monoclinic Ca5(BO3)3F (#8) | r²SCAN | cell volume per atom: 13 Å^3/atom [observed: volume 12.59 Å³/atom (diffraction)]
cubic indium monobismuthide (#225), no spin | r2SCAN+rVV10 | cell volume per atom: 30 Å^3/atom [observed: InBi (P4/nmm): volume 29.88 Å³/atom (diffraction)]
tetragonal MgCdGe2P4 (#82) | r²SCAN | cell volume per atom: 22 Å^3/atom
orthorhombic Sr2AuN (#63) | r²SCAN | cell volume per atom: 23 Å^3/atom [observed: volume 23.61 Å³/atom (diffraction)]
cubic SrThIr4 (#216) | r²SCAN | cell volume per atom: 19 Å^3/atom
orthorhombic Ta4Mn3Os (#47) | r²SCAN | cell volume per atom: 15 Å^3/atom
monoclinic Mg2CdSe3 (#9) | r²SCAN | cell volume per atom: 27 Å^3/atom
trigonal CaBe2As2 (#164) | r²SCAN | cell volume per atom: 18 Å^3/atom
MnRu3 (P63/mmc) | r²SCAN | cell volume per atom: 13 Å^3/atom
BaNi2As4 (Fddd) | r²SCAN | cell volume per atom: 21 Å^3/atom
rhombohedral trimanganese tellurate (#148) | HSE | cell volume per atom: 12 Å^3/atom [observed: volume 12.11 Å³/atom (293 K, diffraction)]
Ni2HfSb (P63/mmc) | r²SCAN | cell volume per atom: 16 Å^3/atom
orthorhombic Bi2Sn3Se6 (#63) | optB86b-vdW | cell volume per atom: 28 Å^3/atom
cubic Ni2AlO4 (#227) | r²SCAN | cell volume per atom: 9 Å^3/atom
orthorhombic CdSnSbP (#24) | r2SCAN+rVV10 | cell volume per atom: 29 Å^3/atom
Sc2Mn2Fe15 (R-3m) | r²SCAN | cell volume per atom: 13 Å^3/atom
cubic Nb3Zn3N (#227) | r²SCAN | cell volume per atom: 14 Å^3/atom
tetragonal Fe13Co3 (#123) | r²SCAN | cell volume per atom: 12 Å^3/atom
Na2O (Fm-3m) | r²SCAN | cell volume per atom: 14 Å^3/atom [observed: volume 14.25 Å³/atom (diffraction)]
orthorhombic MgScCrS4 (#74) | r²SCAN | cell volume per atom: 20 Å^3/atom
orthorhombic Sc3S (#63) | r²SCAN | cell volume per atom: 20 Å^3/atom
orthorhombic Cs3CoBr5 (#62) | r2SCAN+U+rVV10 | cell volume per atom: 38 Å^3/atom [observed: Cs3CoBr5 (I4/mcm): volume 37.39 Å³/atom (diffraction)]
triclinic scandium thiophosphate (#2) | r2SCAN+rVV10 | cell volume per atom: 22 Å^3/atom
monoclinic CuC2N2H10Cl4 (#14) | r2SCAN+rVV10 | cell volume per atom: 11 Å^3/atom
monoclinic MoRu2 (#12) | r²SCAN | cell volume per atom: 14 Å^3/atom
Mg2ZnSe2S (Cmc21) | r²SCAN | cell volume per atom: 24 Å^3/atom
monoclinic Sc4Ga2O9 (#14) | r²SCAN | cell volume per atom: 12 Å^3/atom
monoclinic NaCuNi2F7 (#15) | r2SCAN+U+rVV10 | cell volume per atom: 11 Å^3/atom
Rh4Zn3As (P4/mmm) | r2SCAN+rVV10 | cell volume per atom: 13 Å^3/atom
cubic Sc3Ga5O12 (#230) | r²SCAN | cell volume per atom: 11 Å^3/atom
rhombohedral In3Te (#166) | r2SCAN+rVV10 | cell volume per atom: 29 Å^3/atom
trigonal Tl2BaTe2 (#164) | r2SCAN+rVV10 | cell volume per atom: 40 Å^3/atom